| formula | symmetry | system | theory | remark | result | observed |
|---|---|---|---|---|---|---|
| AlSbTe$_{3}$ | - | two-dimensional crystal | AM05 | - | computed minimum direct band gap 1.129 eV | - |
| AlCuNiTi | P4mm, tetragonal | -1.2% biaxial strain in the (001) plane | MACE-MPA-0 (machine-learned potential) | - | ΔE vs. the undeformed cell 1.506 meV per atom; mean in-plane stress (negative in compression) -1.544 GPa | - |
| Zn$_{2}$CdSe$_{3}$ | P3m1, trigonal | +1% uniaxial strain along [11-20] | r2SCAN | - | average electron effective mass 0.12 m₀ | - |
| InGaAsP | Pmm2 | - | PBEsol | - | volume 24.0 Å³ per atom | - |
| AlCrB$_{3}$ | Cm, monoclinic | -2% biaxial strain in the (001) plane | PBE | doubtful | density of states within about 0.2 eV of the Fermi energy 0.169 states/eV per atom | - |
| RuCo2NiSi8 | P2/m | +0.5% biaxial strain in the (001) plane | SCAN | doubtful: the average over energy may be far from the value at the Fermi level itself, and can even change the other way | density of states within about 0.4 eV of the Fermi energy 0.314 states/eV per atom | - |
| W$_{2}$Nb$_{2}$S$_{7}$Se | Pm, monoclinic | -2.4% uniaxial strain along [100] | LDA | doubtful | density of states within about 0.4 eV of the Fermi energy 0.453 states/eV per atom | - |
| BC8 C | - | -2.4% biaxial strain in the (110) plane | PBEsol | - | volume 5.3 Å³ per atom | unstrained C (Fd-3m): volume = 5.67 Å³/atom (293 K, diffraction) |
| ReMoS$_{4}$ | P$\bar{6}$m2, hexagonal | at 2 GPa | PBE+D3(BJ) | - | unit-cell parameter a 3.112 Å; c 11.72 Å; mass density 6.930 g/cm^3; average nearest-neighbor distance ⟨d$_{NN}$⟩ 2.393 Å; shortest bond length from S to its first coordination sphere 2.391 Å; largest S–ligand distance in the first coordination shell 2.394 Å | - |
| Ga$_{3}$Te$_{2}$S | P$\bar{3}$m1, trigonal | P-3m1 order with 33% unlike pairs | r2SCAN | - | unit-cell parameter a 4.019 Å; c 9.734 Å; mass density 6.054 g/cm^3; average nearest-neighbor distance ⟨d$_{NN}$⟩ 2.788 Å | - |
| SnMoS$_{4}$ | P$\bar{6}$m2, hexagonal | - | rVV10 | - | volume 20.7 Å³ per atom | - |
| HfMnF$_{6}$ | Fm$\bar{3}$m, cubic | - | PBEsol | - | net spin moment 0.62 μB/atom | - |
| SrTi2HfO6 | P4/mmm | - | PBEsol | - | formation energy from the elements -2.83 eV atom⁻¹ | - |
| MoHfO$_{5}$ | I4mm, tetragonal | - | PET-MAD-S 1.6 (machine-learned potential) | - | volume 19.0 Å³ per atom | - |
| ZnMgO$_{2}$ | P$\bar{4}$m2, tetragonal | -1.6% biaxial strain in the (110) plane | PBE | - | unit-cell parameter a 3.288 Å; c 4.490 Å; mass density 4.166 g/cm^3; average nearest-neighbor distance ⟨d$_{NN}$⟩ 1.985 Å; shortest bond length from Zn to its first coordination sphere 2.001 Å; largest Zn–ligand distance in the first coordination shell 2.001 Å | - |
| ReMoS2Se2 | - | sheet | LDA | - | density of states within about 0.2 eV of the Fermi energy 0.449 states/eV per atom | - |